Crystal	Symmetry	System	Theory	Remark	Result	expt.
Sn3SeTe2	I4/mmm	at 2 GPa	r²SCAN	-	lattice constant a 4.373 Å; c 18.51 Å; D_calc 6.479 g cm⁻³; average nearest-neighbor distance ⟨dNN⟩ 3.028 Å; shortest Sn nearest-neighbour distance 2.962 Å; maximum first-shell bond length around tin 3.171 Å	-
PtHf3Se8	P-3m1	-	optB86b-vdW	doubtful: it includes the strain energy of another functional's geometry	enthalpy of formation -1.10 eV atom⁻¹	-
PbAgSeBr	P4/nmm	-	rVV10	-	frequency of the lowest Γ-point optical mode (negative values denote imaginary frequencies) -71.53 cm⁻¹	-
alpha-Al2SrO4	-	-1.5% biaxial strain in the (010) plane	TPSS	-	theoretical band gap Eg 4.49 eV	unstrained Al2SrO4 (P21): band gap 6.5 eV
MoCl6	P-31m	at 1 GPa	HSE06+D3	doubtful	directionally averaged hole effective mass (harmonic mean) 1.827 m0	-
Rh3Zr2Y2	R-3m	-0.5% biaxial strain in the (0001) plane	GGA-PBEsol	-	V/N 20.6 A^3/atom	-
Sc5LuSe4Te4	P-1	-	GGA-PBEsol	-	D(E) averaged from about 0.4 eV below to about 0.4 eV above EF 0.413 states/eV per atom	-
SnRhSc	Pnma	-	PBEsol+DMFT	-	largest screened d-shell local moment in the paramagnetic phase 0.031 μ_B; highest instantaneous on-site magnetic moment of the d electrons 1.168 μ_B; mass enhancement factor 1.043	-
NiPdFe	P-6m2	-	AM05+SOC	-	D(E) averaged from about 0.2 eV below to about 0.2 eV above EF 0.837 states/eV per atom; maximum spin magnetic moment on a single atom 2.872 μ_B; largest orbital moment magnitude on any atom 0.064 μ_B	-
Ag4LuYO8	I-4	-	GGA-PBEsol	-	D(E) averaged from about 0.4 eV below to about 0.4 eV above EF 0.525 states/eV per atom	-
Co2Ni5SiGe3	P3m1	-	PBEsol+SOC	-	theoretical band gap Eg 0.00 eV	-
PbTlBr3	I4/mcm	-	GGA-PBEsol	-	V/N 36.5 A^3/atom	-
ordered Ir2Si0.5Ge0.5	Pmn2_1	-	HISS	-	D(E) averaged from about 0.4 eV below to about 0.4 eV above EF 0.297 states/eV per atom	-
AgPdSrAsSb	P4/nmm	-	MS-B86bl	-	theoretical band gap Eg 0.00 eV	-
CaBaAsBr	R-3m	-	r²SCAN	-	D_calc 3.935 g cm⁻³; average nearest-neighbor distance ⟨dNN⟩ 3.095 Å; lattice constant a 4.996 Å; c 38.91 Å; ⟨dNN⟩ (As site, 4-fold coordination) 3.000 Å	-
Rh2CrMg	P4/mmm	-	GGA-PBEsol	-	V/N 13.9 A^3/atom	-
K2CAs2	C2/m	-	r²SCAN	-	V/N 31.4 A^3/atom	-
Mo6NiGa	Pm-3	-	BEEF-vdW	-	power reflection coefficient at 589 nm 64.41 %; RI at 589 nm 4.430; Im(ñ) at 589 nm 4.506; RI at 193 nm 0.987; Im(ñ) at 193 nm 2.688	-
monoclinic ScOF	-	+1% biaxial strain in the (001) plane	r²SCAN	-	E(ε) − E(0) 1.785 meV per atom; avg. in-plane stress (+ = tension) 2.893 GPa	-
polydymite (Ni3S4)	-	-	r²SCAN	-	D(E) averaged from about 0.4 eV below to about 0.4 eV above EF 0.584 states/eV per atom	-
PtMn2Ti	P4/mmm	spins up-up-down-down	MS-PBEl	-	theoretical band gap Eg 0.00 eV	-
Ni3N2	R-3c	on the lattice of Cr3N2	AM05	-	D(E) averaged from about 0.2 eV below to about 0.2 eV above EF 1.135 states/eV per atom	-
RuO2	P4_2/mnm	-	HSEsol	-	theoretical band gap Eg 0.00 eV	band gap 0 eV (rutile, metallic, no gap)
In3Y6O2	I4/mmm	-	WC	-	D(E) averaged from about 0.4 eV below to about 0.4 eV above EF 0.574 states/eV per atom	-